According to revTPSS, O<sub>6</sub>RuSr<sub>2</sub>Zr in C2/m, #12 (+1.5% uniaxial strain along [100]) has an electronic DOS in a window of about ±0.2 eV centered on the Fermi energy of 0.254 states/eV per atom, a DOS spin polarization near E<sub>F</sub> of -99.80 % and a largest single-site spin moment (m<sub>max</sub>) of 1.399 μ_B. At the PBE level, Rb3ScI6 in Fm-3m shows a mass density of 3.426 g/cc, a mean NN distance of 3.272 Å, a unit cell dimension a of 12.72 Å and a Rb-site bond distance averaged over the first neighbor shell of 4.301 Å. According to PBEsol, ordered Ga<sub>0.5</sub>Al<sub>0.5</sub>P<sub>0.875</sub>As<sub>0.125</sub> in P3m1, #156 (+0.5% uniaxial strain along [0001]) has a unit cell dimension a of 3.862 Å, a c lattice constant of 25.57 Å, a mass density of 3.411 g/cc, a mean NN distance of 2.369 Å, a distance from phosphorus to the closest atom in its first coordination shell of 2.365 Å and a longest P–neighbour distance in the first coordination sphere of 2.384 Å. At the PBEsol level, ordered Ta<sub>0.5</sub>Nb<sub>0.5</sub>As<sub>0.25</sub>P<sub>0.75</sub> in Pmm2, #25 (+2.4% uniaxial strain along [100]) (remark: doubtful: the k-mesh, or the interpolation on it, may be too coarse) shows an electronic DOS in a window of about ±0.2 eV centered on the Fermi energy of 0.117 states/eV per atom. According to r2SCAN, Ni<sub>3</sub>PtRu<sub>4</sub> in P4/mmm, #123 (on the lattice of Fe4PtNi3) has an electronic DOS in a window of about ±0.2 eV centered on the Fermi energy of 1.159 states/eV per atom. According to r2SCAN, VCo4Ni3Si4 in Pm has an electronic DOS in a window of about ±0.4 eV centered on the Fermi energy of 0.777 states/eV per atom. At the PBEsol level, Ag<sub>2</sub>Ba<sub>2</sub>BiP in P-6m2, #187 (-0.75% biaxial strain in the (11-20) plane) shows a unit cell dimension a of 4.688 Å, a c lattice constant of 8.887 Å, a mass density of 7.123 g/cc, a mean NN distance of 2.934 Å, a distance from barium to the closest atom in its first coordination shell of 3.402 Å and a longest Ba–neighbour distance in the first coordination sphere of 3.618 Å. At the PBEsol level, Au2InAl3 in Fmm2 shows a volume per atom of 18.2 Å3/atom. At the PBE level, rock-salt CTa shows an electronic DOS in a window of about ±0.2 eV centered on the Fermi energy of 0.314 states/eV per atom and a mean magnitude of the group velocity on the Fermi surface of 9.617 10⁵ m/s. According to AM05, O<sub>4</sub>TaY in P2<sub>1</sub>, #4 has a CBM effective mass of 1.56 m_e. According to r2SCAN, N<sub>2</sub>OSiTi in Cc, #9 has a volume per atom of 14.1 Å3/atom. At the PBE level, ordered Hf<sub>0.5</sub>Ti<sub>0.5</sub>NiSi<sub>2</sub> in Pm, #6 (-2% uniaxial strain along [100]) shows a calculated energy band gap of 0.00 eV. At the r2SCAN level, rhombohedral perovskite CsGeI<sub>3</sub> shows a calculated smallest valence-to-conduction band gap at the same k-point of 1.152 eV. Measurements on it find a band gap of 1.6 eV. According to GW (G0W0 from PBE), Ba<sub>2</sub>O<sub>6</sub>PbZr in P4/mmm, #123 (+3% uniaxial strain along [001]) has a calculated smallest valence-to-conduction band gap at the same k-point of 0.877 eV. According to PBE, CoAg3Cu2 in P4mm (at 4.5 GPa) has an electronic DOS in a window of about ±0.2 eV centered on the Fermi energy of 0.717 states/eV per atom, a DOS spin polarization near E<sub>F</sub> of -58.15 % and a largest single-site spin moment (m<sub>max</sub>) of 1.613 μ_B. At the MACE-MPA-0 (machine-learned potential) level, ordered Cd<sub>0.25</sub>Zn<sub>0.75</sub>O in I-42m, #121 (remark: without LO-TO splitting) shows a top zone-centre optical mode of 484 cm^-1. At the PBEsol level, ordered Sn<sub>0.25</sub>Si<sub>0.75</sub> in Pm, #6 shows a volume per atom of 23.2 Å3/atom. According to PBEsol, GaB3SbAs3 in R3m has a mass density of 5.532 g/cc, a mean NN distance of 2.179 Å, a unit cell dimension a of 7.260 Å, a c lattice constant of 8.851 Å and a mean bond length between the As site and its 4 nearest neighbours of 2.196 Å. At the PBE+D3(BJ) level, ClH<sub>2</sub>Li<sub>2</sub>P in Amm2, #38 shows a unit cell dimension a of 3.451 Å, a b-axis length of 3.738 Å, a c lattice constant of 12.88 Å, a mass density of 1.646 g/cc and a mean NN distance of 1.904 Å. According to WC, SiGe in P3m1 (+0.75% biaxial strain in the (0001) plane) has a calculated energy band gap of 0.48 eV. Experimentally, Si0.5Ge0.5 (alloy, amorphous) has an optical gap of 1.45 eV (film, hydrogenated a-Si,Ge:H, about 50 at.% Ge, glow discharge, Tauc plot). According to LDA, ordered Na<sub>2</sub>S<sub>0.5</sub>Se<sub>0.5</sub> in P4/mmm, #123 has a volume per atom of 23.2 Å3/atom. At the LDA level, CeYCo4Si4 in C2/m (under biaxial strain of -2% in the (001) plane) shows a volume per atom of 13.8 Å3/atom. According to PBE0@PBE, a 2D form of BaIn<sub>2</sub>Te<sub>4</sub> (on the lattice of BaBi2Te4) has a calculated smallest valence-to-conduction band gap at the same k-point of 2.054 eV. According to LDA, a 2D form of Br<sub>2</sub>Ti (remark: doubtful: the gap is so narrow that the bands may be inverted) has a CBM effective mass of 1.14 m_e. At the PBEsol level, ordered GeSe<sub>0.8</sub>Te<sub>0.2</sub> in C2/m, #12 shows a heat of formation of -0.21 eV per atom. At the MACE-MPA-0 (machine-learned potential) level, NbNi<sub>2</sub>Si<sub>4</sub>Ti in P2/m, #10 shows a min. optical phonon freq. at Γ (imag. as negative) of 105.8 cm^-1. At the PET-OMat-S (machine-learned potential) level, AlGaN<sub>3</sub>Y in P3m1, #156 shows a min. optical phonon freq. at Γ (imag. as negative) of 80.71 cm^-1. At the optB88-vdW level, AgAlCuPt in Pmmm, #47 (-0.8% uniaxial strain along [010]) shows a volume per atom of 14.8 Å3/atom. According to PBEsol, CLiNO in R3m, #160 has a CBM effective mass of 0.68 m_e. According to PBEsol, ordered ZrSi<sub>0.5</sub>Ge<sub>0.5</sub> in Pmn2<sub>1</sub>, #31 (-2% biaxial strain in the (001) plane) has a volume per atom of 17.3 Å3/atom. According to r2SCAN+rVV10, KI in Cmcm has a calculated energy band gap of 4.19 eV. Experimentally, KI (rocksalt, Fm-3m) has a band gap of 6.0 eV. At the optB88-vdW level, ordered Sc<sub>0.5</sub>In<sub>0.5</sub>N in P3m1, #156 shows a heat of formation of -0.95 eV per atom.